mBJ gives Li2MnV3O8 [R3m] (at 8 GPa) (remark: doubtful) a hole effective mass mh* harmonically averaged over directions of 1.706 m_e.
r²SCAN+D3(BJ) predicts that tetragonal scandium rhenium oxide (Sc₂ReO₅) [P4/n, tetragonal] (on the lattice of Y2ReO5) has a hole effective mass mh* harmonically averaged over directions of 2.242 m_e.
PBE gives LuYAl2O6 [I-42m] a calculated band gap Eg of 3.88 eV.
PBE gives CaSbI [Fmmm] a volume per atom of 34.1 A^3/atom.
PET-OMat-S (machine-learned potential) gives tetragonal potassium lithium zinc sulfide (KLiZnS₂) [I4̄m2, tetragonal] an enthalpy of formation of -1.14 eV per atom.
PBEsol predicts that monoclinic Hf₂GeTiO₈ [Pm, monoclinic] has an average distance from the Ge site to its 7 nearest neighbors of 2.121 Å.
PBEsol gives a two-dimensional structure of ordered InSe₀.₅S₀.₅ (remark: without LO-TO splitting) a highest phonon wavenumber at q = 0 (without LO–TO splitting) of 273 cm-1.
BLYP gives Rh6PtNi [P-6m2] an electronic DOS in a window of about ±0.2 eV centered on the Fermi energy of 1.718 states/eV per atom, a spin polarization around the Fermi energy of -2.69 % and a largest atomic spin magnetic moment of 0.808 Bohr magnetons.
PW91 gives trigonal Al₂NP [P3m1, trigonal] (-1.2% uniaxial strain along [1-100]) (remark: doubtful: the k-mesh, or the interpolation on it, may be too coarse; without LO-TO splitting) a highest phonon wavenumber at q = 0 (without LO–TO splitting) of 629 cm-1.
MACE-MPA-0 (machine-learned potential) predicts that tetragonal magnesium tin oxide (MgSnO₂) [P4mm, tetragonal] (remark: doubtful: it includes the strain energy of another functional's geometry) has an enthalpy of formation of -1.89 eV per atom.
r2SCAN gives cubic perovskite KNiF3 [Pm-3m] (+1.5% biaxial strain in the (001) plane) (remark: not the ground state) a largest atomic spin magnetic moment of 1.802 Bohr magnetons, an E_strained − E_unstrained of 2.742 meV per atom and a ⟨σ∥⟩ (tension positive) of 2.633 GPa. Measurements on unstrained KNiF3 (cubic, Pm-3m) find an ordered moment of 2.2 μB (for Ni, 4.2 K).
PBEsol gives TiBiSc2O6 [R3] an enthalpy of formation of -2.80 eV per atom.
HSE06@PBE predicts that CaAl2HfO6 [P4/mmm] (at 6 GPa) has a calculated minimum direct energy gap of 4.799 eV.
PW91 predicts that hexagonal CrSn₂ intermetallic [P6₄22, hexagonal] (remark: not the ground state; doubtful) has a spin polarization around the Fermi energy of 13.14 %.
PBEsol predicts that cubic ordered Ga₀.₇₅Al₀.₂₅N [P4̄3m, cubic] (+1% uniaxial strain along [111]) has a static εr of 10.0.
PBEsol gives rhombohedral aluminum bismuth iron oxide (AlBi₂FeO₆) [R3, rhombohedral] a density ρ of 8.451 g/cm^3, a ⟨dNN⟩ of 1.996 Å, an a-axis lattice constant of 5.474 Å, a c-axis lattice parameter of 13.56 Å and an average distance from the Al site to its 6 nearest neighbors of 1.929 Å.
PBE gives RuCo2NiSi8 [R3m] (+1.5% biaxial strain in the (0001) plane) (remark: doubtful) an E_strained − E_unstrained of 5.335 meV per atom.
PBEsol predicts that tetragonal ordered W₀.₇₅Mo₀.₂₅S₃ [P4, tetragonal] has an electron band mass of 0.39 m_e.
r2SCAN gives monoclinic W₃GeSi₅ [Cm, monoclinic] (remark: doubtful) an electronic DOS in a window of about ±0.2 eV centered on the Fermi energy of 0.075 states/eV per atom.
CHGNet 0.3.0 (machine-learned potential) predicts that CaGa2P2 [P63/mmc] (+1.6% biaxial strain in the (0001) plane) (remark: without LO-TO splitting) has a highest phonon wavenumber at q = 0 (without LO–TO splitting) of 201 cm-1.
PET-MAD-S 1.6 (machine-learned potential) gives cubic gallium yttrium nitride (Ga₃YN₄) [P4̄3m, cubic] a polycrystalline longitudinal sound velocity of 6.566 km s⁻¹, a polycrystalline shear wave velocity of 3.377 km s⁻¹ and a Debye temperature ΘD from the average sound velocity of 479.9 K.
vdW-DF-cx gives trigonal scandium aluminum nitride (Sc₅AlN₆) [P31m, trigonal] (on the lattice of Ga5AlN6) a hole effective mass mh* harmonically averaged over directions of 1.874 m_e.
PBEsol predicts that GeSiN2O [Cc] (+1.5% biaxial strain in the (001) plane, other dimensions held) has a calculated band gap Eg of 3.56 eV.
SCAN gives tetragonal RuPt₂Ni intermetallic [P4/mmm, tetragonal] (-2.4% uniaxial strain along [110]) a volume per atom of 13.2 A^3/atom.
PBE predicts that trigonal WRe intermetallic [P3m1, trigonal] (at 16 GPa) has a volume per atom of 15.0 A^3/atom.
PET-MAD-S 1.6 (machine-learned potential) gives alpha-Sn [Fd-3m] a Voigt–Reuss–Hill shear modulus of 19.09 GPa, a Hill Young's modulus EH of 49.07 GPa, an elastic stiffness constant C11 of 54.60 GPa, an elastic stiffness constant C12 of 29.81 GPa, an elastic stiffness constant C44 of 25.50 GPa and a Voigt-Reuss-Hill Poisson ratio ν_VRH of 0.285. Experimentally, Sn (Fd-3m) has a C11 of 69.1 GPa (α (diamond cubic)), a C12 of 29 GPa (diamond) and a C44 of 36.2 GPa (inelastic neutron scattering). Experimentally, Sn (I41/amd) has a Young's modulus of 49.9 GPa (cast). Experimentally, Sn (beta (white tin), I41/amd) has a Poisson's ratio of 0.33. Experimentally, Sn (β, I41/amd) has a shear modulus of 18.4 GPa (293 K).
PBEsol+SOC predicts that CdB4Ge [Pmmm] has an electronic DOS in a window of about ±0.2 eV centered on the Fermi energy of 0.253 states/eV per atom.
PW91 predicts that rhombohedral ordered In₀.₅Ga₀.₅N [R3̄m, rhombohedral] has a volume per atom of 11.3 A^3/atom.
PBE gives rhombohedral CsGeCl3 [R3m] (-0.75% uniaxial strain along [1-100]) (remark: doubtful) an average high-frequency dielectric constant of 3.721 and a direction-averaged n(0) of 1.929.
PBE predicts that rhombohedral TaNb₃C₂N₂ [R3̄m, rhombohedral] (+1.6% biaxial strain in the (0001) plane, other dimensions held) has a ⟨dNN⟩ of 2.240 Å, a shortest N–X distance (X in the first shell) of 2.229 Å and a distance from nitrogen to the furthest atom in its first coordination sphere of 2.271 Å.
r2SCAN gives orthorhombic PdNi₃ intermetallic [Cmmm, orthorhombic] (+1% uniaxial strain along [001]) a net magnetization of 0.66 Bohr magnetons per atom. As measured, unstrained Ni0.75Pd0.25 (alloy, Fm-3m) has a saturation moment per atom of 0.59 μB.
SevenNet-l3i5 (machine-learned potential) predicts that rhombohedral ordered Sn₀.₅Ge₀.₄Si₀.₁ [R3m, rhombohedral] has a volume per atom of 29.2 A^3/atom.